Calculated properties

Task: estimate the PBEsol+DMFT result for an aluminum substitutional on chromium in BaCrS3 (space group P63/mmc) (1/6 substitution).
Answer: largest screened d-shell local moment in the paramagnetic phase 1.878 μB and max. d-shell μ_inst 2.522 μB

Q: What does HSE give for a (0001) slab of Pd3Te2 (space group R32) (7.9-Å-thick slab)?
A: The work function is 5.32 eV.

Task: estimate the PBEsol+DMFT result for a (001) film of Co2Pt (about 11 Å thick, with Rh for the outermost Co).
Answer: theoretical band gap Eg 0.00 eV

Task: estimate the rev-vdW-DF2 result for SrY3In4 (space group P4/mmm).
Answer: density of electronic states g(E) within roughly 0.4 eV on either side of the Fermi level 0.623 states/eV per atom

Q: What does r²SCAN+D3(BJ)-ATM give for a (110) slab of ordered Sr0.75Ca0.25S (space group P4/mmm) (8.8-Å-thick slab)?
A: The electron affinity is 1.77 eV.

Task: estimate the GGA-PBEsol result for Y5Bi4Sb (space group Immm).
Answer: formation enthalpy -1.01 eV/atom

Task: estimate the HSE result for a neutral Ga interstitial in InGa6AlN8 (space group F-43m) (32-atom cell).
Answer: theoretical widest band gap in the vicinity of the Fermi level 1.273 eV and theoretical electronic gap between occupied and empty levels 0.000 eV

Q: What does r²SCAN give for LaNiBi (space group F-43m)?
A: The volume is 25.1 Å^3/atom.

Q: What does r²SCAN+D3(BJ) give for Hg substituting for Ga in Pt3GaO8 (space group R-3m) (1 in 4)?
A: The density of electronic states g(E) within roughly 0.4 eV on either side of the Fermi level is 0.558 states/eV per atom.

Q: What does DFT-LDA give for HCuTlSeO5 (space group P21/m) (remark: not the ground state)?
A: The largest local magnetic moment (spin contribution) is 0.001 μB.

Q: What does HSE give for YSc4In3N8 (space group Cm)?
A: The theoretical widest band gap in the vicinity of the Fermi level is 2.463 eV and the theoretical electronic gap between occupied and empty levels is 2.463 eV.

Q: What does GGA-PBEsol give for TiWCr2N2 (space group P4mm)?
A: The min. optical phonon freq. at Γ (imag. as negative) is 138.1 cm^-1.

Task: estimate the r²SCAN result for a boron substitutional on oxygen in anti-ThCr2Si2-type La2BiO2 (1/10 substitution).
Answer: ΔE_sub 8.35 eV

Q: What does PET-MAD-S 1.6+D3(BJ) (machine-learned potential) give for Li2Y2IBr7 (space group Cm)?
A: The bulk modulus B is 14 GPa.

Q: What does r²SCAN give for a (11-20) slab of KZnSb (space group P63/mmc) (9.0-Å-thick slab)?
A: The theoretical band gap Eg is 1.55 eV.

Q: What does SOGGA give for a neutral antimony antisite on the gallium site (site 1 of 3) in In4Ga3Sb7 (space group Cm) (42 atoms per supercell) (remark: doubtful)?
A: The net μ_spin per cell is 0.445 μB and the largest local magnetic moment (spin contribution) is 0.046 μB.

Q: What does HSE give for the (11-20) surface of Ti2PtAgAl2 (space group P-6m2) (4.4 Å film)?
A: The work function is 4.52 eV.

Q: What does GGA-PBEsol give for VCo2Ge (space group I4/mmm)?
A: The volume is 11.5 Å^3/atom.

Q: What does HSEsol give for BaPd2Ga (space group P63/mmc)?
A: The theoretical band gap Eg is 0.00 eV.

Task: estimate the SOGGA result for an indium substitutional on gold (site 4 of 5) in Sr4Au5Ge3 (space group Cm) (1/15 substitution).
Answer: density of electronic states g(E) within roughly 0.4 eV on either side of the Fermi level 0.367 states/eV per atom

In the lab, GaP (F-43m) shows an electron affinity of 3.8 eV.
Q: What does HSE give for the (001) surface of GaP (space group P42/mnm) (3.8 Å film)?
A: The electron affinity is 3.39 eV.

Q: What does MACE-MPA-0 (machine-learned potential) give for Ca2PtO4 (space group Pbam)?
A: The bulk modulus B is 110 GPa.

Q: What does MACE-MPA-0 (machine-learned potential) give for a (010) slab of Pb5CdS6 (space group C2/m) (12.3-Å-thick slab)?
A: The surface formation energy is 0.25 J m-2.

Q: What does mBJ give for Au substituting for Zn in ilmenite-type ZnSiO3 (space group R-3) (1 in 8)?
A: The net μ_spin per cell is 1 μB and the largest local magnetic moment (spin contribution) is 0.572 μB.